{"formula": "PdVN2", "sg": "I-42d, No. 122", "case": "at the lattice parameters of MnPdN2", "xc": "DFT (r2SCAN)", "computed Eg [eV]": 0.00}
{"formula": "Mo2Ta3Nb4", "sg": "P-3m1, No. 164", "case": "pressurized to 6 GPa", "xc": "r²SCAN+SOC", "computed Eg [eV]": 0.00}
{"formula": "NiBaCl6", "sg": "R-3m, No. 166", "xc": "LAK", "computed Eg [eV]": 0.31}
{"formula": "In2Al5GaTe4S4", "sg": "Cm", "case": "+2.4% biaxial strain in the (100) plane", "xc": "HSE06+D3", "computed Eg [eV]": 0.91}
{"formula": "Ni3Cu3Sc5Mg", "sg": "Imm2, No. 44", "xc": "hybrid DFT (HSE06)", "computed Eg [eV]": 0.00}
{"formula": "HgAgPS2O2", "sg": "C2, No. 5", "xc": "hybrid DFT (HSE06)", "computed Eg [eV]": 2.61}
{"formula": "SmRuGe", "sg": "P4/nmm", "case": "on the lattice of SmFeGe", "xc": "hybrid DFT (HSE06)", "computed Eg [eV]": 0.00}
{"formula": "C6H2Ga2Cl2O4", "sg": "P-1", "case": "+1.6% uniaxial strain along [100]", "xc": "HSE06+D3", "computed Eg [eV]": 2.17}
{"formula": "Ga6PAs5", "sg": "C2, No. 5", "case": "+3% uniaxial deformation along [100]", "xc": "DD-RSH-CAM", "computed Eg [eV]": 1.33}
{"formula": "1T-niobium diselenide", "case": "+1.2% uniaxial deformation along [11-20]", "experiment": "unstrained NbSe2 (P63/mmc): band gap = 0 eV (a metal, no gap)", "xc": "N12-SX", "computed Eg [eV]": 0.00}
{"formula": "Mg3Zn3Se4Te2", "sg": "P3m1", "xc": "TM", "computed Eg [eV]": 1.21}
{"formula": "Mg3P2O8", "sg": "Cmce, No. 64", "case": "(001) in-plane biaxial strain of -2%", "xc": "hybrid DFT (HSE06)", "computed Eg [eV]": 7.29}
{"formula": "BiCdBaF", "sg": "P4/nmm, No. 129", "xc": "B3PW91", "computed Eg [eV]": 1.20}
{"formula": "TaLuSe4", "sg": "P2/c, No. 13", "case": "pressurized to 0.5 GPa", "xc": "hybrid DFT (HSE06)", "computed Eg [eV]": 1.15}
{"formula": "Sc4Sb3Se", "sg": "Cmmm, No. 65", "case": "(001) in-plane biaxial strain of +1%", "xc": "DFT (r2SCAN)", "computed Eg [eV]": 0.00}
{"formula": "Pd5Mo", "sg": "Cmmm, No. 65", "xc": "DFT (LDA)", "computed Eg [eV]": 0.00}